Calculated properties

Within rev-vdW-DF2, A15 Nb₃Ge is found to have a magnetization M of 0.00 Bohr magnetons per atom.

Within LDA, alpha-MnAs in No. 194 is found to have a unit-cell edge length a of 3.372 Å and a cell parameter along the c axis of 5.543 Å. Experiment gives it a = 3.724, c = 5.706 Å (α, NiAs type).

Within r2SCAN, harmonic, T′-Nd2CuO4 in I4/mmm (remark: with Born charges and ε∞ in PBEsol+U) is found to have a maximum phonon frequency at Γ with the non-analytical term correction of 564 cm^-1.

rock-salt AgF in No. 225 was studied in vdW-DF3-opt2, where its zone-center TO phonon frequency equals 186 cm^-1. Experiment gives it a zone-centre TO phonon of 5.1 THz, or 170 cm⁻¹ (NaCl structure).

Within HSE06, TiBr₂ in No. 164 is found to have a calculated lowest direct bandgap of 2.86 eV.

Within optB86b-vdW, AgTe in Pnma is found to have a calculated lowest direct bandgap of 0.37 eV. When it is measured, the band gap is 0.73 eV (orthorhombic).

Rb3Ti3O(PO4)3(P2O7) in Pca21 was studied in revPBE, where its calculated electronic band gap equals 2.54 eV. As measured, it has a band gap of 3.54 eV (orthorhombic, UV-Vis diffuse reflectance).

portlandite (CaO₂H₂) was studied in PBEsol, where its compression modulus equals 39 GPa. Experimentally, it has a bulk modulus of 32.4 GPa (trigonal portlandite (brucite group), single crystal, Brillouin spectroscopy).

Within revTPSS, spinel Mn₂ZnO₄ is found to have a Mn spin magnetic moment m_s of 3.13 μB.

Bi₄Pd₃Ce₃ in No. 220 was studied in B3LYP, where its calculated electronic band gap equals 0.00 eV.

B2 CoTi in No. 221 was studied in PBE, where its isotropic shear modulus equals 68.3 GPa, its isotropic Young's modulus equals 180 GPa, its ν (polycrystalline) equals 0.321, its elastic constant C11 equals 259 GPa, its elastic constant C12 equals 122 GPa and its elastic constant C13 equals 122 GPa. In the lab, it shows a shear modulus of 54 GPa, a Young's modulus of 143 GPa, a C11 of 203 GPa (rectangular parallelepiped resonance) and a C12 of 129 GPa (rectangular parallelepiped resonance).

orthorhombic perovskite OsNaO₃ was studied in HSE06+D3 (remark: in its own antiferromagnetic order), where its magnetization M equals 0.00 Bohr magnetons per atom.

Within r2SCAN0, tetragonal BiOCl is found to have a maximum phonon frequency at Γ with the non-analytical term correction of 571 cm^-1.

Within r2SCAN, BiVO₈Se₂ in No. 14 is found to have a ΔE_f of -1.43 eV per atom.

celestine (SrSO₄) (single point on the r2SCAN geometry) was studied in G0W0 from r2SCAN, where its calculated electronic band gap equals 9.64 eV.

Within AM05, NaB₁₅ in No. 74 is found to have a unit-cell edge length a of 5.817 Å, a lattice parameter b of 10.268 Å and a cell parameter along the c axis of 8.352 Å. Experiment gives it a = 5.847, b = 10.298, c = 8.415 Å (diffraction, on the paper's own axes).